Calculated properties

[DFT (LDA)] MnPd2O6 (space group P-31m), sheet, 1 layer: CBM depth below vacuum = 6.78 eV
[DFT-r2SCAN] gamma-Nb4N3 (space group I4/mmm), Zn substituting for Nb (5-fold site), 1 in 20: ΔE_sub = 2.10 eV
[r2SCAN+rVV10] TiCo (space group Pnma), (100) surface, 10.4 Å film: electronic DOS in a window of about ±0.2 eV centered on the Fermi energy = 0.780 states/eV per atom
[DFT-HSE06] wolframite-type MgWO4 (space group P2/c), Mn substituting for Mg, 1 in 4: calculated widest DOS gap near the Fermi level E_F = 3.322 eV, calculated energy gap between occupied and unoccupied states = 3.322 eV, M_tot per cell = 5 μB [measured: undoped MgWO4 (P2/c): band gap 4.95 eV (77 K, excitation threshold of thermally stimulated luminescence)]
[rVV10] InSn (space group P-6m2), (11-20)-oriented surface, 19.4 Å film: calculated VBM–CBM gap = 0.00 eV [measured: bulk InSn (phase not stated): band gap 0 eV (a metal, no gap)]
[DFT-r2SCAN] KAuC2 (space group P4/mmm), (110)-oriented surface, 6.0 Å film: surface energy per unit area = 0.17 J/m2
[DFT-r2SCAN] SrAs3 (space group C2/m): mean As–neighbor distance (2 nearest neighbors) = 2.458 Å
[r2SCAN+D3(BJ)-ATM] In2Ga5Sb7 (space group R3m), neutral Ga vacancy (site 4 of 5), 42-atom cell (remark: doubtful: the moment doesn't fit the electron count, so bands are partly filled on this k-mesh): calculated energy gap between occupied and unoccupied states = 0.000 eV